First-principles data

When W2Co6P3 (Pmmn) is calculated with PBE, the lattice constant a is 3.457 Å, the lattice constant b is 12.85 Å and the lattice constant c is 5.692 Å. When monoclinic Ga2Se3 (-1.5% (100) biaxial strain) is calculated with PBE, the lattice constant a is 6.833 Å, the lattice constant b is 11.80 Å, the lattice constant c is 6.672 Å, the density is 4.892 g/cm³, the mean distance to the nearest neighbour is 2.418 Å and the shortest distance from Se to its first shell of neighbours is 2.375 Å. When Ga2Se3 (Cc) is measured, a = 6.66 Å (diffraction structure determination, on the paper's own axes). We ran PBEsol on GeMg2O2Se2 (Cm) (under uniaxial strain of -3% in the [010] direction) and found that its lattice constant a is 10.87 Å, its lattice constant b is 8.933 Å, its lattice constant c is 5.618 Å, its density is 3.789 g/cm³, its mean distance to the nearest neighbour is 1.998 Å and its shortest distance from Mg to its first shell of neighbours is 1.892 Å. When SiSn (Cm) (+1% (001) biaxial strain) is calculated with PBEsol, the lattice constant a is 14.13 Å, the lattice constant b is 4.257 Å, the lattice constant c is 7.311 Å, the density is 4.509 g/cm³, the mean distance to the nearest neighbour is 2.520 Å and the shortest distance from Sn to its first shell of neighbours is 2.589 Å. When O2RuS2Sr2 (Imm2) is calculated with PBE, the lattice constant a is 3.873 Å, the lattice constant b is 4.617 Å, the lattice constant c is 14.52 Å, the density is 4.765 g/cm³, the mean distance to the nearest neighbour is 2.316 Å and the shortest distance from O to its first shell of neighbours is 1.937 Å. When wurtzite SZn (P6_3mc) (under uniaxial strain of +3% in the [1-100] direction) is calculated with PBE, the lattice constant a is 3.923 Å, the lattice constant c is 6.272 Å, the density is 3.952 g/cm³, the mean distance to the nearest neighbour is 2.365 Å, the shortest distance from Zn to its first shell of neighbours is 2.365 Å and the longest distance from Zn to its first shell of neighbours is 2.384 Å. Experiment gives unstrained SZn (wurtzite 2H, P63mc) a density of 4.09 g/cm³ (X-ray density). Experiment gives unstrained SZn (wurtzite, P63mc) a = 3.822, c = 6.26 Å (300 K). When MoS2Se2W (P3m1) is calculated with PBE+D3(BJ), the lattice constant a is 3.213 Å, the lattice constant c is 12.41 Å, the density is 7.511 g/cm³ and the mean distance to the nearest neighbour is 2.448 Å. When AgPb4O4Cl (P4/n) (-1.5% biaxial strain in the (001) plane) is calculated with rev-vdW-DF2, the lattice constant a is 8.129 Å, the lattice constant c is 6.351 Å, the density is 8.199 g/cm³, the mean distance to the nearest neighbour is 2.290 Å, the shortest distance from Pb to its first shell of neighbours is 2.234 Å and the longest distance from Pb to its first shell of neighbours is 2.290 Å. As measured, unstrained AgPb4O4Cl (P4/n) has a = 8.197, c = 6.257 Å (diffraction). We ran r2SCAN on Zr2InC MAX phase (P63/mmc) and found that its lattice constant a is 3.363 Å, its lattice constant c is 15.04 Å, its density is 6.971 g/cm³, its mean distance to the nearest neighbour is 2.523 Å, its shortest distance from Zr to its first shell of neighbours is 2.303 Å and its longest distance from Zr to its first shell of neighbours is 2.303 Å. When it is measured, a = 3.34, c = 14.91 Å (MAX phase) and the density is 7.1 g/cm³ (theoretical density from lattice parameters). We ran PBE on Rb2InMnP2 (Cmce) and found that its lattice constant a is 12.16 Å, its lattice constant b is 22.83 Å and its lattice constant c is 5.973 Å. When Cd5ZnS5Se (P2) (-3% uniaxial strain along [001]) is calculated with r2SCAN, the lattice constant a is 5.907 Å, the lattice constant b is 5.927 Å, the lattice constant c is 8.947 Å, the density is 4.849 g/cm³, the mean distance to the nearest neighbour is 2.469 Å and the shortest distance from Zn to its first shell of neighbours is 2.344 Å. When ZrSiC2 (R3m) (+1.5% uniaxial strain along [0001]) is calculated with r2SCAN, the lattice constant a is 3.296 Å, the lattice constant c is 17.15 Å, the density is 4.423 g/cm³, the mean distance to the nearest neighbour is 1.983 Å, the shortest distance from Zr to its first shell of neighbours is 2.122 Å and the longest distance from Zr to its first shell of neighbours is 2.285 Å. When Au2CrF6Tl (Fm-3m) is calculated with PBE+U, the lattice constant a is 8.814 Å. When Cu2GaAlO4 (P2/m) (at 7.5 GPa) is calculated with PBE, the lattice constant a is 5.028 Å, the lattice constant b is 2.893 Å, the lattice constant c is 5.941 Å, the density is 5.762 g/cm³, the mean distance to the nearest neighbour is 1.877 Å and the shortest distance from O to its first shell of neighbours is 1.853 Å. We ran r2SCAN on NZr (P6_3/mmc) (-1.5% (11-20) biaxial strain) and found that its lattice constant a is 3.158 Å, its lattice constant c is 5.406 Å, its density is 7.399 g/cm³, its mean distance to the nearest neighbour is 2.258 Å, its shortest distance from Zr to its first shell of neighbours is 2.258 Å and its longest distance from Zr to its first shell of neighbours is 2.288 Å. Measurements on unstrained NZr (cubic, Fm-3m) find a density of 7.3 g/cm³ (293 K). When Pd2AuIn (Fm-3m) is calculated with LDA, the lattice constant a is 6.341 Å, the density is 13.67 g/cm³ and the mean distance to the nearest neighbour is 2.746 Å. We ran r2SCAN+D3(BJ) on BiClTe (P6_3mc) (under uniaxial strain of +1.5% in the [0001] direction) and found that its lattice constant a is 4.252 Å, its lattice constant c is 12.83 Å, its density is 6.154 g/cm³, its mean distance to the nearest neighbour is 2.987 Å, its shortest distance from Bi to its first shell of neighbours is 2.974 Å and its longest distance from Bi to its first shell of neighbours is 3.014 Å. As measured, unstrained BiClTe (P63mc) has a = 4.241 Å. We ran PBE on Ge2Pb2ScTa (C2) (+3% (100) biaxial strain) and found that its lattice constant a is 5.621 Å, its lattice constant b is 9.671 Å, its lattice constant c is 5.665 Å, its density is 9.937 g/cm³, its mean distance to the nearest neighbour is 2.879 Å and its shortest distance from Ge to its first shell of neighbours is 2.834 Å. When Ag2CuSn (P21/m) (-2.4% biaxial strain in the (001) plane) is calculated with PBE, the lattice constant a is 4.847 Å, the lattice constant b is 4.549 Å, the lattice constant c is 6.450 Å, the density is 9.295 g/cm³, the mean distance to the nearest neighbour is 2.769 Å and the shortest distance from Sn to its first shell of neighbours is 2.709 Å. When CoGe2Ni3Si2 (Pm) (-1.5% (001) biaxial strain) is calculated with PBE, the lattice constant a is 5.231 Å, the lattice constant b is 3.265 Å, the lattice constant c is 5.924 Å, the density is 7.162 g/cm³, the mean distance to the nearest neighbour is 2.303 Å and the shortest distance from Ge to its first shell of neighbours is 2.318 Å. When CdI2-type PtSe2 (pressure: 0.5 GPa) is calculated with PBE+D3(BJ), the lattice constant a is 3.768 Å, the lattice constant c is 4.787 Å, the density is 9.959 g/cm³, the mean distance to the nearest neighbour is 2.524 Å, the shortest distance from Se to its first shell of neighbours is 2.524 Å and the longest distance from Se to its first shell of neighbours is 2.524 Å. In experiments on PtSe2 (P-3m1) at ambient pressure, the density is 9.53 g/cm³. In experiments on PtSe2 (trigonal, C6, P-3m1) at ambient pressure, a = 3.724, c = 5.062 Å. When Hf2NbO8Zr (P-4m2) (under uniaxial strain of +0.75% in the [110] direction) is calculated with r2SCAN, the lattice constant a is 3.578 Å, the lattice constant c is 10.29 Å, the density is 8.435 g/cm³, the mean distance to the nearest neighbour is 2.055 Å, the shortest distance from Zr to its first shell of neighbours is 2.069 Å and the longest distance from Zr to its first shell of neighbours is 2.069 Å. When PdRuSi2 (P2_1/m) (+1% (001) biaxial strain) is calculated with PBE, the lattice constant a is 5.701 Å, the lattice constant b is 3.154 Å, the lattice constant c is 6.427 Å, the density is 7.579 g/cm³, the mean distance to the nearest neighbour is 2.441 Å and the shortest distance from Si to its first shell of neighbours is 2.419 Å. We ran PBE on M'-O4TaY (P2/c) (under uniaxial strain of +0.8% in the [100] direction) and found that its lattice constant a is 5.189 Å, its lattice constant b is 5.521 Å, its lattice constant c is 5.326 Å, its density is 7.316 g/cm³, its mean distance to the nearest neighbour is 1.993 Å and its shortest distance from O to its first shell of neighbours is 1.888 Å. In experiments on O4TaY (M' monoclinic, P2/c), the density is 7.55 g/cm³ (lightly doped phosphor). In experiments on O4TaY (P2/c), a = 5.109, c = 5.296 Å (powder, synchrotron X-ray diffraction, on the paper's own axes).